Calculated properties

cubic ZnSe, (110) surface, slab thickness = 15.9 Å | r2SCAN+D3(BJ) | ionization potential: 5.95 eV [lab value: ionisation energy = 6.82 eV ((110) face)]
ZrSiO4, (001) film, about 13 Å thick | PBEsol | ionization potential: 7.45 eV